Computed values

formula & symmetry & measured & theory & remark & E_form [eV/atom] \\
\hline
H2MnOCl2 & Pnma & formation enthalpy -789.6 kJ/mol (298 K, quoted from the National Bureau of Standards tables) & r2SCAN meta-GGA & - & -1.4 \\
Au1 Ge2 Zr2 & P4/mbm & - & PET-OMat-S (machine-learned potential) & - & -0.6 \\
Ti8 Zn1 & I4/mmm & - & PET-OMat-S (machine-learned potential) & - & 0.0 \\
Fe5 Pd2 Pt3 & P4/mmm & - & r2SCAN meta-GGA & - & -0.3 \\
C5 Ta3 V2 & I4/mmm & - & r2SCAN meta-GGA & - & -0.6 \\
In3Ga2PSb4 & R3m & - & HSE06 hybrid DFT & doubtful: it includes the strain energy of another functional's geometry & -0.2 \\
Hf1 N2 W1 & P6̄ & - & HSE06 hybrid DFT & doubtful: it includes the strain energy of another functional's geometry & -1.1 \\
As2 Au3 La1 & P1̄ & - & r2SCAN meta-GGA & doubtful: it includes the strain energy of another functional's geometry & -0.6 \\
As1 Sb3 Sc6 Se2 & C2/m & - & DFT (PBEsol) & - & -1.3 \\
Al2 As2 Ga3 N3 & C2 & - & DFT-LDA & doubtful: it includes the strain energy of another functional's geometry & -0.6 \\
BiNbO₄ (bismuth niobate) & I4₁/a & - & MACE-MPA-0 (machine-learned potential) & - & -2.2 \\
Ag6 Hf3 Ti1 Zr2 & Cmm2 & - & AM05 & doubtful: it includes the strain energy of another functional's geometry & -0.1 \\